First-principles data

formula; space group; theory; bulk modulus [GPa]; measured
zircon-type bismuth vanadate; -; LDA; 133; BiVO4 (C2/c): bulk modulus = 150 GPa
potassium magnesium carbonate; R-3m, rhombohedral; LDA, Reuss's bound, as under hydrostatic pressure; 64; bulk modulus = 57 GPa (single crystal, synchrotron single-crystal XRD in a diamond-anvil cell)
rock-salt LaTe; Fm-3m; rev-vdW-DF2; 59; bulk modulus = 60.6 GPa
hashemite (barium chromate); -; HSE06+D3; 56; bulk modulus = 53 GPa
triclinic copper tungstate; P-1, triclinic; r2SCAN, Reuss's bound, as under hydrostatic pressure; 86; bulk modulus = 139 GPa (triclinic cuproscheelite, high-pressure powder x-ray diffraction)
bcc iron; -; PET-OMat, Reuss's bound at 300 K, on a structure that the potential relaxed and DFT didn't; 125; bulk modulus = 165 GPa
CsCl-type cesium iodide; Pm-3m, cubic; PBEsol; 13; bulk modulus = 12.9 GPa (cesium chloride, single crystal, from stiffness constants)
AlB2-type VB2; P6/mmm; RPBE; 272; bulk modulus = 322 GPa
thulium phosphate; I41/amd, tetragonal; LDA; 178; bulk modulus = 135 GPa (zircon, high-pressure powder XRD)
rock-salt lead selenide; -; LDA; 58; bulk modulus = 47.7 GPa (cubic, from elastic constants)
cesium manganese bromide; P63/mmc, hexagonal; HSE06+D3; 17; -
eta-TiNi3; P63/mmc; optB86b-vdW; 205; -
cadmium antimonide; Pbca, orthorhombic; PBE; 39; -
spinel ZnGa2O4; Fd-3m; vdW-DF3-opt2; 178; bulk modulus = 233 GPa (spinel)
cubanite (CuFe2S3); -; B3LYP; 59; bulk modulus = 55.3 GPa (cubanite, single crystal, isothermal, pressure derivative assumed 4, static compression)
cubic CsPbCl3; Pm-3m; r2SCAN0; 25; bulk modulus = 20.5 GPa (cubic perovskite, single crystal, 323 K, adiabatic, Hill average from single-crystal elastic constants, ultrasonic pulse)
B1 lanthanum monosulfide; -; SCAN; 86; bulk modulus = 89 GPa (powder, synchrotron X-ray diffraction in a diamond anvil cell)
Mn5Si3-type pentatitanium trisilicide; -; rev-vdW-DF2; 143; bulk modulus = 140 GPa (single crystal, Hill average of elastic constants measured by resonance)
α-magnesium bismuthide; P-3m1, trigonal; RPBE; 34; bulk modulus = 38.4 GPa (resonant ultrasound spectroscopy)
cubic BaZrO3; Pm-3m; BLYP; 141; -
1T-titanium diselenide; P-3m1, trigonal; PBE0; 18; -
aluminum nitride; -; HSEsol; 217; bulk modulus = 207.9 GPa (wurtzite)
Y-124; Cmmm, orthorhombic; revTPSS; 125; bulk modulus = 120 GPa (adiabatic)
scandium fluoride; Pm-3m, cubic; PBE+D3; 92; bulk modulus = 60 GPa (powder, high-pressure diffraction in silicone oil)